Calculated properties

DFT-PBEsol gives trigonal CdZn2O3 (space group P31m, No. 157) a frequency of the lowest Γ-point optical mode (negative values denote imaginary frequencies) of 71.17 cm^-1, a directionally averaged lattice thermal conductivity κL at 300 K of 9.645 W m⁻¹ K⁻¹, a phonon thermal conductivity κph in the plane normal to c at 300 K of 9.876 W m⁻¹ K⁻¹, a c-axis component of the lattice thermal conductivity tensor at 300 K of 9.183 W m⁻¹ K⁻¹ and an average lattice thermal conductivity of the isotopically pure crystal at 300 K of 10.04 W m⁻¹ K⁻¹. PET-OMat-S (machine-learned potential) predicts that orthorhombic NbW2Mo9 (space group Immm, No. 71) (+0.75% (010) biaxial strain) has a strain energy of 2.252 meV atom⁻¹ and a mean biaxial stress (tension positive) of 2.963 GPa. PET-OMAD-S (machine-learned potential) predicts that rhombohedral CsLaSe2 (space group R-3m, No. 166) has a frequency of the lowest Γ-point optical mode (negative values denote imaginary frequencies) of 53.89 cm^-1, a directionally averaged lattice thermal conductivity κL at 300 K of 1.628 W m⁻¹ K⁻¹, a phonon thermal conductivity κph in the plane normal to c at 300 K of 1.653 W m⁻¹ K⁻¹, a c-axis component of the lattice thermal conductivity tensor at 300 K of 1.578 W m⁻¹ K⁻¹ and an average lattice thermal conductivity of the isotopically pure crystal at 300 K of 1.633 W m⁻¹ K⁻¹. MS2 predicts that hexagonal Ti4GaSiN2 (space group P-6m2, No. 187) (remark: doubtful: it includes the strain energy of another functional's geometry) has an enthalpy of formation of -1.2 eV atom⁻¹. DFT-HSE06 gives tetragonal AgCu2I4 (space group P-42m, No. 111) (-2.4% (001) biaxial strain) a strain energy of 1.789 meV atom⁻¹ and a mean biaxial stress (tension positive) of -0.354 GPa. DFT-PBEsol predicts that LaYPtCu (space group Amm2) has a Poisson's ratio (Voigt–Reuss–Hill average) of 0.370, a speed of sound (longitudinal, polycrystalline) of 3.545 km/s, a polycrystalline shear wave velocity of 1.609 km/s and a θD from elastic constants of 190.8 K. DFT-r2SCAN gives rhombohedral Sc2CdO4 (space group R3m, No. 160) an average electron effective mass of 0.49 m0. mBEEF gives LiScNiGe (space group F-43m) a volume per atom of 14 Å3/atom. DFT-r2SCAN gives Heusler TiCo2Sn (space group Fm-3m, No. 225) a D_calc of 8.504 g cm⁻³, an average nearest-neighbour interatomic distance of 2.623 Å, a lattice parameter a of 6.057 Å and a mean distance between the titanium site and the 8 closest atoms of 2.623 Å. In experiments on TiCo2Sn (Fm-3m), the density is 8.49 g/cm³ (AlCu2Mn type, X-ray density) and a = 6.073 Å (L2_1). DFT-r2SCAN predicts that SbTeSe4 (space group P2/m) (remark: doubtful: the cell and its end members may not have kept one structure) has a mixing energy relative to SbTe5 and SbSe5 in the P2/m structure of -53.91 meV atom⁻¹. r2SCAN+D3(BJ) gives 1T-SnSe2 (space group P-3m1) (-1.5% biaxial strain in the (0001) plane) a strain perpendicular to the (0001) plane of 1.245 %. GFN1-xTB (tight binding) gives w-BAs (ε_biax = +1% in the (10-10) plane, all other strains zero) a computed smallest direct gap of 2.527 eV. Measurements on unstrained BAs (zinc blende, F-43m) find a smallest direct gap of 4.12 eV (300 K, spectroscopic ellipsometry). DFT-r2SCAN gives BaSrMgB2O6 (space group Cm) a mean distance between the magnesium site and the 6 closest atoms of 2.110 Å. MACE-MPA-0+D3(BJ) (machine-learned potential) gives triclinic In2Si4O11 (space group P-1, No. 2) a Voigt–Reuss–Hill shear modulus of 27.48 GPa, a modulus of elasticity (Hill average) of 73.44 GPa and a Poisson's ratio (Voigt–Reuss–Hill average) of 0.336. DFT-PBEsol predicts that orthorhombic Ca2Y2AgAuTe6 (space group Amm2, No. 38) has a frequency of the lowest Γ-point optical mode (negative values denote imaginary frequencies) of 18.55 cm^-1. r2SCAN+D3(BJ)-ATM predicts that orthorhombic K2Li2SnTe4 (space group Fmm2, No. 42) has a computed smallest direct gap of 1.533 eV.